DFT results

## YB (space group Cmcm)
the learned potential PET-MAD, at its own relaxed structure and not DFT's results
V0 (MLIP-relaxed structure): 18.27 Å^3/atom
formation energy ΔEf with structures relaxed and evaluated by a machine-learned interatomic potential: -0.463 eV per atom
formation energy with respect to competing phases, with relaxations and energies from the same ML interatomic potential: 45 meV per atom

## LaO2 (space group C2/m)
the learned potential PET-MAD, at its own relaxed structure and not DFT's results
V0 (MLIP-relaxed structure): 16.89 Å^3/atom
formation energy ΔEf with structures relaxed and evaluated by a machine-learned interatomic potential: -2.697 eV per atom
formation energy with respect to competing phases, with relaxations and energies from the same ML interatomic potential: 467 meV per atom

## Nb2Te3 (space group P21/m)
the learned potential PET-MAD, at its own relaxed structure and not DFT's results
V0 (MLIP-relaxed structure): 25.41 Å^3/atom
formation energy ΔEf with structures relaxed and evaluated by a machine-learned interatomic potential: -0.548 eV per atom
formation energy with respect to competing phases, with relaxations and energies from the same ML interatomic potential: 11 meV per atom

## Al6Ge5 (space group R-3c)
the learned potential PET-MAD, at its own relaxed structure and not DFT's results
V0 (MLIP-relaxed structure): 20.04 Å^3/atom
formation energy ΔEf with structures relaxed and evaluated by a machine-learned interatomic potential: 0.057 eV per atom
formation energy with respect to competing phases, with relaxations and energies from the same ML interatomic potential: 57 meV per atom

## SnBaN2 (space group P4/nmm)
the learned potential PET-MAD, at its own relaxed structure and not DFT's results
V0 (MLIP-relaxed structure): 17.74 Å^3/atom
formation energy ΔEf with structures relaxed and evaluated by a machine-learned interatomic potential: -0.402 eV per atom
formation energy with respect to competing phases, with relaxations and energies from the same ML interatomic potential: 123 meV per atom

## TiMgO3 (space group R32)
the learned potential PET-MAD, at its own relaxed structure and not DFT's results
V0 (MLIP-relaxed structure): 10.17 Å^3/atom
formation energy ΔEf with structures relaxed and evaluated by a machine-learned interatomic potential: -3.205 eV per atom
formation energy with respect to competing phases, with relaxations and energies from the same ML interatomic potential: 54 meV per atom
measured: TiMgO3 (R-3): volume 10.26 Å³/atom (diffraction); TiMgO3 (trigonal, R-3): formation enthalpy -1572.6 kJ/mol (298 K)

## Pd5Te4 (space group C2/m)
the learned potential PET-MAD, at its own relaxed structure and not DFT's results
V0 (MLIP-relaxed structure): 21.92 Å^3/atom
formation energy ΔEf with structures relaxed and evaluated by a machine-learned interatomic potential: -0.277 eV per atom
formation energy with respect to competing phases, with relaxations and energies from the same ML interatomic potential: 122 meV per atom

## La2BN3 (space group Pmmn)
the learned potential PET-MAD, at its own relaxed structure and not DFT's results
V0 (MLIP-relaxed structure): 16.44 Å^3/atom
formation energy ΔEf with structures relaxed and evaluated by a machine-learned interatomic potential: -1.542 eV per atom
formation energy with respect to competing phases, with relaxations and energies from the same ML interatomic potential: 43 meV per atom